First-principles data

Within r²SCAN, Co8BC3 (C2/m) (remark: doubtful: the cells may be in different spin or electronic states, so their differences needn't come from the stated change) is found to have an incompressibility of 223 GPa. Se substituting for Te in Li8N2Te (I41md) (1 in 4) was studied in r2SCAN+D4, where its calculated largest Eg near the Fermi energy equals 2.817 eV and its calculated E_gap (HOMO-LUMO) equals 2.817 eV. Within optB88-vdW, berndtite (SnS2) (P-3m1) is found to have a calculated largest Eg near the Fermi energy of 1.296 eV and a calculated E_gap (HOMO-LUMO) of 1.296 eV. When it is measured, the band gap is 2.34 eV (indirect absorption edge at 5-300 K). The point defect Co_Ag in γ-CuTi-type TiAg (substitution level 1/16) was studied in HSE06, where its density of electronic states g(E) within roughly 0.4 eV on either side of the Fermi level equals 0.344 states/eV per atom. Fe substituting for Co (site 2 of 2) in Co2B2O5 (P-1) (1 in 8) was studied in PBEsol, where its calculated E_gap (HOMO-LUMO) equals 0.076 eV. A film, in (0001) orientation, of Pt3Ag2 (ca. 12 Å thick) was studied in r2SCAN-L, where its work function equals 5.78 eV. Within LDA, the (11-20) surface plane of La2PdCuGe2 (P-6m2) (4.3 Å thick) (remark: doubtful: it includes the strain energy of another functional's geometry) is found to have a specific surface energy of 1.35 J m-2. Ag2Cr2TiSe6 (P-31m) was studied in r²SCAN, where its highest spin magnetic moment among all atomic sites equals 3.081 μ_B. Within PBEsol, the neutral point defect Va_O in MgYSc2O (P4/mmm) (pure-element reservoirs, 30-atom supercell) is found to have a defect formation energy of 6.77 eV. The neutral point defect O_i in Ge2C (I41/amd) (30-atom supercell, C-rich conditions) was studied in SevenNet-0 (machine-learned potential) (remark: doubtful: it relaxed to a cell whose proportions differ from the given one's by over 8%), where its defect formation energy equals -1.94 eV. A (10-10) film of CaLa2Te3 (about 12 Å thick ({211} on the underlying cubic axes), with Ce for the outermost La) was studied in PBEsol, where its density of electronic states g(E) within roughly 0.2 eV on either side of the Fermi level equals 1.355 states/eV per atom, its spin polarisation of the electronic states near the Fermi level equals 77.81 % and its highest spin magnetic moment among all atomic sites equals 1.328 μ_B. The (110) surface of B2 ScPt (Pm-3m) (9.2 Å film) was studied in PBEsol, where its specific surface energy equals 1.27 J m-2.